DFT results

Calculations on WC-type hafnium monosulfide [P-6m2, #187] with LDA yield a ΔH$_{f}$ of -1.9 eV/atom.

Calculations on ordered PbS$_{0.125}$Se$_{0.5}$Te$_{0.375}$ [Pm, #6] with LDA yield a m$_{h}$* (harmonic average over directions) of 0.131 m_e.

Calculations on Mn$_{2}$Se$_{4}$Zn [Fd-3m, #227] (+1.2% equibiaxial strain in (001)) with PBE yield an atomic volume of 22 Å³ per atom.

Calculations on NaO$_{6}$ScSn$_{2}$ [I-42m, #121] with BLYP yield a CBM effective mass of 0.32 m_e.

Calculations on a sheet of Bi2S3 (on the lattice of Bi2Se3) with HSE06 yield a computed band-gap energy of 1.4 eV.

When TiSi2 (orthorhombic, Fddd) is measured, the formation enthalpy is -42.9 kcal/mol, or -0.62 eV/atom. Calculations on C49-titanium disilicide with vdW-DF yield a ΔH$_{f}$ of -0.4 eV/atom.

With SCAN, we obtain for InAsS2 [P-6m2] an atomic volume of 23 Å³ per atom.

With MACE-MPA-0 (machine-learned potential), we obtain for AlIr$_{2}$Si$_{2}$ [P-3m1, #164] an atomic volume of 15 Å³ per atom.

With MACE-MPA-0 (machine-learned potential), we obtain for Al$_{2}$AsGaSb$_{2}$ [Imm2, #44] (remark: without LO-TO splitting) a highest optical phonon frequency at Γ of 316 cm⁻¹.

With MACE-MPA-0 (machine-learned potential), we obtain for ordered Hf$_{0.25}$Zr$_{0.5}$Ti$_{0.25}$O$_{2}$ [I-42m, #121] a lowest zone-center optical phonon frequency (negative if imaginary) of 89.11 cm⁻¹.

With AM05, we obtain for Pd$_{3}$Rb$_{2}$Se$_{4}$ [Fddd, #70] (remark: doubtful: it includes the strain energy of another functional's geometry) a ΔH$_{f}$ of -0.7 eV/atom.

Calculations on Sn₄AsF₄Cl [Cm] (pressure: 4.5 GPa) with rev-vdW-DF2 yield a longest center-to-vertex distance in the As coordination polyhedron of 2.750 angstrom and a change in cell volume of -13.20 %.

Calculations on elpasolite BiKRb₂F₆ with LDA yield a computed smallest direct gap of 4.662 eV.

Calculations on thenardite (disodium sulfate) (+4.5% equibiaxial strain in (001)) with PET-OMAD-S (machine-learned potential) yield a total energy per atom referenced to zero strain of 11.25 meV per atom and a half-trace of the in-plane stress tensor (compression negative) of 2.649 GPa.

With MACE-MPA-0 (machine-learned potential), we obtain for tetragonal gamma-lithium aluminium oxide a bulk elastic modulus of 91 GPa.

Calculations on Cs2TeSe2 [Cmc21] (+1.6% uniaxial strain along [010]) with PBE yield a CBM effective mass of 0.54 m_e.

With r²SCAN, we obtain for Co$_{7}$Mo$_{3}$W$_{3}$ [R3m, #160] (in the unit cell of Nb$_{3}$Mo$_{3}$Co$_{7}$) a computed band-gap energy of 0.0 eV.

Calculations on AlGa$_{3}$In$_{2}$P$_{6}$ [P3m1, #156] with PET-MAD-S 1.6 (machine-learned potential) yield a Voigt–Reuss–Hill shear modulus of 41.09 GPa, a Young's modulus E in the Hill approximation of 104.0 GPa, a second-order elastic constant C$_{11}$ of 131.6 GPa, a second-order elastic constant C$_{12}$ of 51.14 GPa, a second-order elastic constant C$_{13}$ of 33.53 GPa and a second-order elastic constant C$_{33}$ of 165.6 GPa.

With PBEsol, we obtain for double perovskite barium yttrium niobate a lowest zone-center optical phonon frequency (negative if imaginary) of -103.2 cm⁻¹, a mean clamped-ion dielectric constant of 4.877, a directionally averaged long-wavelength refractive index of 2.208 and a Δn (n$_{e}$ − n$_{o}$) of 0.000.

Calculations on ordered Ge$_{0.25}$Si$_{0.75}$ [P3m1, #156] (+2% equibiaxial strain in (10-10)) with LDA yield an atomic volume of 21 Å³ per atom.

Calculations on BrCl$_{2}$La [Pm, #6] with PET-OMat-S (machine-learned potential) yield a ΔH$_{f}$ of -2.5 eV/atom.

In the lab, unstrained F3O4PSn3 (R3) shows a band gap of 4.31 eV (powder, 295 K, diffuse reflectance). With HSE06@PBE, we obtain for F$_{3}$O$_{4}$PSn$_{3}$ [R3, #146] (-1% equibiaxial strain in (0001)) a computed band-gap energy of 4.8 eV.

With r²SCAN, we obtain for GeSi3O8 [C2] (-2.4% biaxial strain in the (001) plane) a longest center-to-vertex distance in the O coordination polyhedron of 1.739 angstrom.

With PET-OMat-S (machine-learned potential), we obtain for Ba$_{2}$BiMn$_{2}$Sb$_{3}$ [I4mm, #107] (-3% equibiaxial strain in (001)) a total energy per atom referenced to zero strain of 9.660 meV per atom and a half-trace of the in-plane stress tensor (compression negative) of -1.623 GPa.